Simulation summary

## MgSnSe3 (space group Fddd)
HSE06 results
calculated min. direct gap: 1.35 eV

## rhombohedral Ga2(CO3)3 (space group R-3c)
HSE06 results
calculated min. direct gap: 6.13 eV
calculated Eg^SOC: 6.13 eV
mass per unit volume: 3.36 g/cc
decomposition energy (negative if stable): 53 meV/atom

## cubic ThAuIn (space group F-43m)
r²SCANh results
calculated min. direct gap: 0.63 eV
calculated Eg^SOC: 0.54 eV
mass per unit volume: 11.07 g/cc
decomposition energy (negative if stable): -104 meV/atom

## monoclinic Na2Ca(O2)2 (space group P21/c)
HSE06 results
calculated min. direct gap: 4.55 eV
mass per unit volume: 2.81 g/cc
decomposition energy (negative if stable): 74 meV/atom

## BeAlPSe (space group P3m1)
HSE06 results
calculated min. direct gap: 3.39 eV
calculated Eg^SOC: 2.67 eV

## cubic MgInF3 (space group Pm-3m)
HSE06 results
calculated min. direct gap: 4.05 eV
calculated Eg^SOC: 3.65 eV

## tetragonal Cs3SiB11H2 (space group I4mm)
HSE06 results
calculated min. direct gap: 0.57 eV

## monoclinic Bi2Ge2O7 (space group C2/m)
HSE06 results
calculated min. direct gap: 3.16 eV

## zincblende indium antimonide
r²SCAN+rVV10 results
calculated min. direct gap: 0.11 eV
experiment: band gap 0.17 eV (sphalerite, 300 K, direct)

## rhombohedral lithium indium oxide (space group R-3m)
r²SCAN+rVV10 results
calculated min. direct gap: 3.20 eV

## Ca8In2O11 (space group C2/m)
HSE06 results
calculated min. direct gap: 3.61 eV

## CsRbTeCl2F4 (space group P-1)
HSE06 results
calculated min. direct gap: 5.16 eV
calculated Eg^SOC: 4.98 eV

## cubic Na4Si3B3O12I (space group P-43n)
HSE06 results
calculated min. direct gap: 6.34 eV

## rhombohedral Ca3MoO6 (space group R-3c)
HSE06 results
calculated min. direct gap: 3.86 eV

## hexagonal SrAl2C2 (space group P63/mmc)
HSE06 results
calculated min. direct gap: 2.17 eV
calculated Eg^SOC: 1.55 eV

## rhombohedral CaMn(BO3)2 (space group R-3)
HSE06 results
calculated min. direct gap: 3.97 eV

## tetragonal silver aluminum telluride (space group I-42d)
r²SCAN+rVV10 results
calculated min. direct gap: 1.71 eV
experiment: band gap 2.27 eV (300 K, room-temperature measurement quoted from Tell et al.)

## monoclinic Gd2W4O15 (space group P21/c)
HSE06 results
calculated min. direct gap: 5.49 eV
calculated Eg^SOC: 5.40 eV

## hexagonal molybdenum trioxide (space group P63/m)
HSE06 results
calculated min. direct gap: 4.45 eV
experiment: MoO3 (orthorhombic alpha-MoO3, Pnma): smallest direct gap 3.2 eV (nanostructure, diffuse reflectance spectroscopy)

## cubic NaZn3GaS5 (space group P213)
HSE06 results
calculated min. direct gap: 3.33 eV

## LiSr2IrO6 (space group P1)
HSE06 results
calculated min. direct gap: 0.72 eV

## CsMoS2 (space group P-43m)
HSE06 results
calculated min. direct gap: 1.48 eV
calculated Eg^SOC: 1.41 eV

## monoclinic Mg5In4Ga2O8(PO4)4 (space group C2/m)
HSE06 results
calculated min. direct gap: 4.73 eV
calculated Eg^SOC: 4.73 eV

## triclinic In6As2Se5S (space group P1)
HSE06 results
calculated min. direct gap: 1.38 eV
calculated Eg^SOC: 1.33 eV

## rhombohedral lithium cyanate (space group R3m)
r2SCAN results
calculated min. direct gap: 5.51 eV

## monoclinic Sr9Y2Bi2Se9 (space group C2/m)
HSE06 results
calculated min. direct gap: 1.64 eV
calculated Eg^SOC: 1.21 eV

## monoclinic scandium niobate (space group C2/m)
HSE06 results
calculated min. direct gap: 5.32 eV
experiment: ScNbO4 (monoclinic wolframite-type, P2/c): band gap 4.8 eV (powder, UV-vis diffuse reflectance)

## monoclinic Ba2Ag2ThTe5 (space group C2/m)
HSE06 results
calculated min. direct gap: 1.27 eV
calculated Eg^SOC: 0.88 eV

## K2TcO3F3 (space group P3m1)
HSE06 results
calculated min. direct gap: 4.52 eV

## rhombohedral Cs6Pd3C4 (space group R-3)
r2SCAN results
calculated min. direct gap: 1.30 eV
calculated Eg^SOC: 1.12 eV

## trigonal Sr2SF2 (space group P-3m1)
HSE06 results
calculated min. direct gap: 4.68 eV

## monoclinic lithium metagermanate (space group C2/c)
HSE06 results
calculated min. direct gap: 6.66 eV
calculated Eg^SOC: 6.47 eV
experiment: Li2GeO3 (Cmc21): optical gap 6.0 eV